First-principles data

Al3In3As2Sb4 in P3m1
functional: PET-MAD-S 1.6 (machine-learned potential)
remark: without LO-TO splitting
highest zone-center phonon: 354 cm-1

GaAlNSb in Pmm2
functional: PBEsol
density: 5.277 g/cm³
mean distance to the nearest neighbour: 2.133 Å
lattice constant a: 3.189 Å
lattice constant b: 3.985 Å
lattice constant c: 5.756 Å
mean distance from the N site to its 4 nearest neighbours: 1.988 Å

Ni3Co4Mn in P-4m2
functional: SCAN
magnetic moment: 1.6 μB/atom

Nb3Hf3C4 in P3m1, under an applied pressure of 8 GPa
functional: r2SCAN
change in volume: -3.927 %

Ag2Ga2SeS3 in P1, -1.2% biaxial strain in the (001) plane
functional: SevenNet-l3i5 (machine-learned potential)
volume: 23 Å³/atom

B1 CsCl
functional: PBE
volume: 44 Å³/atom
lab value: volume = 43.24 Å³/atom (diffraction)

macedonite (TiPbO3)
functional: AM05
remark: doubtful: it includes the strain energy of another functional's geometry
formation energy: -2.3 eV/atom
lab value: formation enthalpy = -2.4847 eV/atom (macedonite, 298.15 K)

Ti2W3 in Fmmm
functional: r2SCAN
density of states within about 0.2 eV of the Fermi level: 1.091 states/eV per atom